First-principles data

Calculations on Ag3F3O3Te (#146) with SevenNet-0 (machine-learned potential) (remark: doubtful: it relaxed to a cell whose proportions differ from the given one's by over 8%) yield a volume of 15.5 Å³ per atom.

With GGA-PBEsol, we obtain for CdPb2S5Sn2 (#166) (+1% biaxial strain in the (0001) plane) a volume of 23.8 Å³ per atom.

Calculations on Ag3Rh3Ir6Al4 (Cm) with r²SCAN yield a volume of 14.5 Å³ per atom.

Calculations on PW (#109) with GGA-PBEsol yield a volume of 14.3 Å³ per atom. In experiments on PW (Pnma), the volume is 14.39 Å³/atom (diffraction).

Calculations on AsBa2BiLi2 (#38) with GGA-PBEsol yield a volume of 29.3 Å³ per atom.

Calculations on Zr8V (I4/mmm) (-1.5% biaxial strain in the (001) plane) with r²SCAN yield a volume of 21.8 Å³ per atom.

Calculations on HfNbSnTi (#99) with HISS yield a volume of 19.3 Å³ per atom.

With r²SCAN+rVV10, we obtain for PbS (#139) a volume of 26.3 Å³ per atom. Experiment gives PbS (Fm-3m) a volume of 26.06 Å³/atom (250 K, diffraction).

Calculations on AlAsCsH (#156) (+2.4% biaxial strain in the (0001) plane) with LDA yield a volume of 23.9 Å³ per atom.

With PET-OMAD-S (machine-learned potential), we obtain for HfPb2S4 (#55) a volume of 23.9 Å³ per atom.

Calculations on fcc Ar (#225) with r²SCAN+D3(BJ) (remark: doubtful) yield a volume of 37.1 Å³ per atom.

Calculations on Ag2HgGeS2Se2 (Fmm2) with GGA-PBEsol yield a volume of 24.1 Å³ per atom.

With PET-MAD-S 1.6+D3(BJ) (machine-learned potential), we obtain for C14H30Cl2N4O8 (P1) (at 4 GPa) a volume of 7.1 Å³ per atom. Experimentally, C14H30Cl2N4O8 (P1) at ambient pressure has a volume of 8.63 Å³/atom (293 K, diffraction).

With PET-OMat-S (machine-learned potential), we obtain for Co6Rh (#12) (+1% biaxial strain in the (001) plane) a volume of 11.6 Å³ per atom.

Calculations on CuInSe4Sn (#74) with r²SCAN yield a volume of 24.2 Å³ per atom.

With MACE-MPA-0 (machine-learned potential), we obtain for InN (#216) a volume of 16.2 Å³ per atom. As measured, InN (P63mc) has a volume of 15.39 Å³/atom (diffraction).